r2SCAN+U shifted to the HSE06 gap predicts that MnF3 (#136) has a refractive index at 589 nm (across c) of 1.78 and a refractive index at 589 nm (along c) of 1.72. r2SCAN shifted to the HSE06 gap + spin-orbit coupling predicts that BiY2H3 (#12) has a refractive index at 589 nm (at 13° from a) of 3.33, a refractive index at 589 nm (along b) of 3.11 and a refractive index at 589 nm (at 11° from c) of 4.13. r2SCAN shifted to the HSE06 gap gives Li2BeB2O5 (C2/c) a refractive index at 589 nm (at 37° from c) of 1.54, a refractive index at 589 nm (at 30° from a) of 1.61 and a refractive index at 589 nm (along b) of 1.63. r2SCAN shifted to the HSE06 gap gives Rh3Rb2S4 (#69) a refractive index at 589 nm (along a) of 3.22, a refractive index at 589 nm (along b) of 3.23 and a refractive index at 589 nm (along c) of 2.56. r2SCAN shifted to the HSE06 gap gives SrMnPtO6 (P312) a refractive index at 589 nm (across c) of 0.50 and a refractive index at 589 nm (along c) of 2.30. r2SCAN+U shifted to the HSE06 gap predicts that Li4Co3OF11 (P1) has a refractive index at 589 nm (at 16° from c) of 1.64, a refractive index at 589 nm (at 26° from b) of 1.78 and a refractive index at 589 nm (at 45° from a) of 1.79. r2SCAN+U shifted to the HSE06 gap gives Li2MnFeB2O6 (#9) a refractive index at 589 nm (at 16° from c) of 1.73, a refractive index at 589 nm (at 18° from a) of 1.77 and a refractive index at 589 nm (along b) of 1.78. r2SCAN+rVV10 shifted to the HSE06 gap predicts that MgK2Br3F (#71) has a refractive index at 589 nm (along a) of 1.66, a refractive index at 589 nm (along b) of 1.73 and a refractive index at 589 nm (along c) of 1.73. r2SCAN+U shifted to the HSE06 gap gives pyroxene-type FeGeO3 a refractive index at 589 nm (at 37° from a) of 1.95, a refractive index at 589 nm (along b) of 1.96 and a refractive index at 589 nm (at 49° from c) of 2.00. r2SCAN shifted to the HSE06 gap gives CuBaCsF6 (#12) a refractive index at 589 nm (at 5° from c) of 1.53, a refractive index at 589 nm (along b) of 1.62 and a refractive index at 589 nm (nearly perpendicular to the bc plane) of 1.62. r2SCAN+U shifted to the HSE06 gap gives PbVP2O8 (#12) a refractive index at 589 nm (along b) of 1.92, a refractive index at 589 nm (at 20° from c) of 1.95 and a refractive index at 589 nm (at 24° from a) of 2.09. r2SCAN shifted to the HSE06 gap gives Na2CdO2 (P21/c) a refractive index at 589 nm (along b) of 1.98, a refractive index at 589 nm (at 45° from a) of 1.99 and a refractive index at 589 nm (at 44° from c) of 2.10. r2SCAN shifted to the HSE06 gap predicts that SiS2 (I212121) has a refractive index at 589 nm (along a) of 2.42, a refractive index at 589 nm (along b) of 2.34 and a refractive index at 589 nm (along c) of 2.34. r2SCAN+rVV10 shifted to the HSE06 gap gives AgRbS (#194) a refractive index at 589 nm (across c) of 2.53 and a refractive index at 589 nm (along c) of 2.07. r2SCAN+rVV10 shifted to the HSE06 gap predicts that AgAsP2Se6 (R-3) has a refractive index at 589 nm (across c) of 4.61 and a refractive index at 589 nm (along c) of 3.62. r2SCAN+rVV10 shifted to the HSE06 gap predicts that C15H8OCl4 (#1) has a refractive index at 589 nm (at 13° from a) of 1.68, a refractive index at 589 nm (at 42° from b) of 2.00 and a refractive index at 589 nm (at 33° from c) of 2.49. r2SCAN shifted to the HSE06 gap gives PuNa2Se2S (#12) a refractive index at 589 nm (at 11° from c) of 2.56, a refractive index at 589 nm (at 31° from a) of 2.71 and a refractive index at 589 nm (along b) of 2.73. r2SCAN shifted to the HSE06 gap + spin-orbit coupling gives Bi2GaNaRb2 (#72) a refractive index at 589 nm (along a) of 2.82, a refractive index at 589 nm (along b) of 3.16 and a refractive index at 589 nm (along c) of 3.52. r2SCAN+rVV10 shifted to the HSE06 gap gives C4H11NO6P2 (#2) a refractive index at 589 nm (at 42° from c) of 1.60, a refractive index at 589 nm (at 36° from a) of 1.63 and a refractive index at 589 nm (at 49° from c) of 1.65. r2SCAN+rVV10 shifted to the HSE06 gap gives In2SeS (R3m) a refractive index at 589 nm (across c) of 4.35 and a refractive index at 589 nm (along c) of 5.29. As measured, COS (R3m) has a refractive index of 1.574 (film, at 670 nm, 50 K, two-angle laser interferometry). r2SCAN+rVV10 shifted to the HSE06 gap gives COS (#160) a refractive index at 589 nm (across c) of 1.52 and a refractive index at 589 nm (along c) of 2.26. r2SCAN shifted to the HSE06 gap gives MgHgP2O7 (P-1) a refractive index at 589 nm (at 37° from c) of 1.73, a refractive index at 589 nm (at 27° from a) of 1.79 and a refractive index at 589 nm (at 17° from b) of 1.80. r2SCAN shifted to the HSE06 gap + spin-orbit coupling gives Na2Pb(CO3)2 (R-3) a refractive index at 589 nm (across c) of 1.84 and a refractive index at 589 nm (along c) of 1.68. r2SCAN shifted to the HSE06 gap predicts that NbHfO4 (#109) has a refractive index at 589 nm (across c) of 2.21 and a refractive index at 589 nm (along c) of 2.43. r2SCAN+rVV10 shifted to the HSE06 gap predicts that MgSrBaS3 (#62) has a refractive index at 589 nm (along a) of 2.20, a refractive index at 589 nm (along b) of 2.19 and a refractive index at 589 nm (along c) of 2.20. r2SCAN+rVV10 shifted to the HSE06 gap predicts that Rb3Ho2YS6 (C2/m) has a refractive index at 589 nm (perpendicular to the ab plane) of 2.17, a refractive index at 589 nm (along b) of 2.27 and a refractive index at 589 nm (along a) of 2.27. r2SCAN+rVV10 shifted to the HSE06 gap predicts that PaHo3K3S8 (#166) has a refractive index at 589 nm (across c) of 2.31 and a refractive index at 589 nm (along c) of 2.07. r2SCAN+rVV10 shifted to the HSE06 gap gives K3AlBi2 (Ibam) a refractive index at 589 nm (along a) of 3.31, a refractive index at 589 nm (along b) of 2.91 and a refractive index at 589 nm (along c) of 3.57. r2SCAN shifted to the HSE06 gap gives EuBa2B6O12 (#148) a refractive index at 589 nm (across c) of 1.71 and a refractive index at 589 nm (along c) of 1.63. r2SCAN shifted to the HSE06 gap predicts that In4B6O15 (#146) has a refractive index at 589 nm (across c) of 1.63 and a refractive index at 589 nm (along c) of 1.65. r2SCAN+U+rVV10 shifted to the HSE06 gap predicts that NiCsSbCl6 (#149) has a refractive index at 589 nm (across c) of 1.91 and a refractive index at 589 nm (along c) of 1.86. r2SCAN+rVV10 shifted to the HSE06 gap gives C8H12N2O6 (#4) a refractive index at 589 nm (along b) of 1.51, a refractive index at 589 nm (at 17° from a) of 1.67 and a refractive index at 589 nm (at 32° from c) of 1.69.